When a neutral vacant Cl site (Va_Cl) (site 1 of 2) in LiAgPb2Cl6 in R3, No. 146 (40-atom supercell) is calculated with DFT-HSE06, the calculated widest DOS gap near the Fermi level EF is 1.923 eV, the calculated gap between the highest occupied and lowest unoccupied levels is 1.017 eV, the net spin magnetic moment per cell is 1 Bohr magnetons and the largest local spin magnetic moment μ_spin is 0.198 Bohr magnetons.
When an I atom occupying a Te lattice site (I_Te) in Sb2Se2Te in R3m, No. 160 (1 out of 7) is calculated with HSE06+D3(BJ), the calculated widest DOS gap near the Fermi level EF is 0.583 eV and the calculated gap between the highest occupied and lowest unoccupied levels is 0.000 eV.
We ran optB88-vdW on a Pd atom occupying a Ge lattice site (Pd_Ge) in rutile GeO2 in P42/mnm, No. 136 (1 out of 16) and found that its calculated widest DOS gap near the Fermi level EF is 1.861 eV and its calculated gap between the highest occupied and lowest unoccupied levels is 1.861 eV. Experimentally, undoped GeO2 (rutile, P42/mnm) has a band gap of 4.68 eV.
We ran DSH on MoO3-II in P21/m and found that its calculated widest DOS gap near the Fermi level EF is 4.124 eV and its calculated gap between the highest occupied and lowest unoccupied levels is 4.124 eV. Experimentally, MoO3 (orthorhombic alpha-MoO3, Pnma) has a band gap of 3.2 eV.
We ran DFT-r2SCAN on a neutral vacant O site (Va_O) (6-fold site) in hexagonal Pm2O3 (30-atom supercell) (remark: 4f levels left out) and found that its calculated widest DOS gap near the Fermi level EF is 2.864 eV and its calculated gap between the highest occupied and lowest unoccupied levels is 1.099 eV.
We ran DFT-PBEsol on a Te atom occupying a Sb lattice site (Te_Sb) in BaMg2Sb2 in C2/c, No. 15 (1 out of 16) and found that its calculated widest DOS gap near the Fermi level EF is 0.966 eV and its calculated gap between the highest occupied and lowest unoccupied levels is 0.000 eV.
We ran DFT-HSE06 on ordered In0.625Ga0.375As in P3m1, No. 156 and found that its calculated widest DOS gap near the Fermi level EF is 0.445 eV and its calculated gap between the highest occupied and lowest unoccupied levels is 0.445 eV.
When a neutral As self-interstitial (As_i) in Ga5Al2As5Sb2 in P1, No. 1 (28-atom supercell) is calculated with DFT-HSE06, the calculated widest DOS gap near the Fermi level EF is 0.759 eV and the calculated gap between the highest occupied and lowest unoccupied levels is 0.000 eV.
We ran HISS on InAl2P3 in R3, No. 146 and found that its calculated widest DOS gap near the Fermi level EF is 2.774 eV and its calculated gap between the highest occupied and lowest unoccupied levels is 2.774 eV.
When a neutral P vacancy (site 1 of 4) in GaAl4P4As in Cm (30-atom cell) is calculated with DFT-HSE06 (remark: doubtful: the k-mesh, or the interpolation on it, may be too coarse), the calculated widest DOS gap near the Fermi level EF is 1.599 eV, the net spin magnetic moment per cell is 0.250 Bohr magnetons and the largest local spin magnetic moment μ_spin is 0.025 Bohr magnetons.
When RbAgI2 in I-4m2, No. 119 is calculated with DD-r2SCANH, the calculated widest DOS gap near the Fermi level EF is 4.464 eV and the calculated gap between the highest occupied and lowest unoccupied levels is 4.464 eV.
When a neutral P-on-Mn antisite defect (P_Mn) in BaMnP2O7 in P-1, No. 2 (44-atom supercell) is calculated with DD-PBE0, the calculated widest DOS gap near the Fermi level EF is 4.501 eV, the calculated gap between the highest occupied and lowest unoccupied levels is 4.501 eV, the net spin magnetic moment per cell is 16 Bohr magnetons and the largest local spin magnetic moment μ_spin is 4.443 Bohr magnetons.
We ran DD-r2SCANH on a neutral V vacancy in NiV2F12 in P-1 (45-atom cell) (remark: doubtful) and found that its calculated widest DOS gap near the Fermi level EF is 2.373 eV.
When a Be atom occupying a Mg lattice site (Be_Mg) in ordered Mg0.25Cd0.5Zn0.25Te in Pmm2, No. 25 (1 out of 4) is calculated with DFT-HSE06, the calculated widest DOS gap near the Fermi level EF is 2.094 eV and the calculated gap between the highest occupied and lowest unoccupied levels is 2.094 eV.
We ran TASK on a neutral H interstitial (H_i) in Ca6S5 in C2/m, No. 12 (33-atom supercell) and found that its calculated widest DOS gap near the Fermi level EF is 2.842 eV and its calculated gap between the highest occupied and lowest unoccupied levels is 0.000 eV.
When A-Gd2O3 is calculated with DFT-HSE06, the calculated widest DOS gap near the Fermi level EF is 5.314 eV, the calculated gap between the highest occupied and lowest unoccupied levels is 5.314 eV and the largest local spin magnetic moment μ_spin is 6.844 Bohr magnetons. When Gd2O3 (cubic, Ia-3) is measured, the band gap is 5.4 eV.